We ran LAK on tantalum carbide [P6̄2m] and found that its density of states within about 0.2 eV of the Fermi level is 0.481 states/eV per atom.
When Al2 N4 Sc1 Y1 [R3m] is calculated with r2SCAN, the formation energy is -1.6 eV/atom.
When Cu1 Pd1 Sn6 [R3̄] is calculated with SG4, the density of states within about 0.2 eV of the Fermi level is 0.408 states/eV per atom.
When Se2 Te1 Zn3 [I4̄m2] (uniaxial strain ε = +3% along [100]) is calculated with r2SCAN, the volume is 25 Å³/atom.
We ran HSE06@PBE on a two-dimensional (2D) nanosheet of tin selenide and found that its calculated smallest direct gap is 1.093 eV.
When TiNb15 [Pm-3m] (+1.6% biaxial strain in the (110) plane) is calculated with PET-OMAD-S (machine-learned potential), the volume is 18 Å³/atom.
When As1 Ba4 I5 [Immm] is calculated with r2SCAN, the formation energy is -2.0 eV/atom.
When Cd1 S2 Te2 Zn3 [R3m] is calculated with r2SCAN, the lattice constant a is 4.130 Å, the lattice constant c is 41.13 Å, the density is 5.147 g/cm³ and the mean distance to the nearest neighbour is 2.465 Å.
When ZrAl3-type Pd3In [I4/mmm] (-0.5% biaxial strain in the (001) plane) is calculated with PBEsol, the calculated band gap is 0.0 eV.
We ran r2SCAN+D3(BJ) on Li1 P2 S6 V1 [P2/c] (remark: not the ground state) and found that its volume is 19 Å³/atom.
We ran PET-OMAD-S (machine-learned potential) on Al1 Ba4 [I4/m] (remark: without LO-TO splitting) and found that its highest zone-center phonon is 182 cm-1.
When CaMn2O5 [Pmmn] (+3% uniaxial strain along [001], other dimensions held) is calculated with AM05, the magnetic moment is 0.0 μB/atom.
When Co1 Pd1 [Pmma] ((001) plane strained biaxially by -3%) is calculated with SevenNet-l3i5 (machine-learned potential), the energy relative to the unstrained cell is 18.08 meV/atom and the mean in-plane stress, positive in tension is -7.141 GPa.
We ran HSE06 on Au2 In3 P5 [P4/mmm] (remark: doubtful: it includes the strain energy of another functional's geometry) and found that its formation energy is 0.2 eV/atom.
We ran r2SCAN-L on Ba1 O7 Ti2 Zr1 [C2] and found that its volume is 15 Å³/atom.
We ran r2SCAN on Hg2 Pb1 S3 [Cc] and found that its onset of strong absorption (10 per μm) is 1.802 eV, its reflectance at 589 nm is 32.53 %, its refractive index at 589 nm is 3.415, its extinction coefficient at 589 nm is 0.868, its refractive index at 193 nm is 1.711 and its extinction coefficient at 193 nm is 1.542.
We ran PET-OMat-S (machine-learned potential) on PtPd2Cu9 [P4/mmm] (-3% uniaxial strain along [100]) and found that its energy relative to the unstrained cell is 3.058 meV/atom and its uniaxial stress, positive in tension is -2.388 GPa.
When C1 S14 [R3̄m] (under an applied pressure of 1 GPa) is calculated with HSE06+D3, the calculated band gap is 3.5 eV.
We ran r2SCAN-L on fcc rhodium (uniaxial strain ε = +2% along [110]) and found that its volume is 14 Å³/atom. Experimentally, unstrained Rh (Fm-3m) has a volume of 13.75 Å³/atom (diffraction).
We ran PBEsol on GaAl4PAs4 [Imm2] and found that its calculated band gap is 1.3 eV.
We ran r2SCAN on As2 K2 Sn1 [Ibam] (uniaxial strain ε = +0.8% along [010]) (remark: doubtful) and found that its electron effective mass is 0.19 m_e.
We ran r2SCAN on Al1 Be2 Cu1 Te4 [I4̄2m] and found that its hole mass (harmonic mean over directions) is 0.332 m_e, its shear modulus (Hill average) is 33.50 GPa, its Young's modulus (Hill average) is 84.27 GPa, its elastic constant C11 is 87.72 GPa and its elastic constant C12 is 41.16 GPa.
When Ge3 S1 Se3 Te2 [Cm] is calculated with rev-vdW-DF2, the formation energy is -0.1 eV/atom.
We ran HSE06+D3 on C7H7IN2S [P-1] (at 2 GPa) and found that its calculated band gap is 4.0 eV.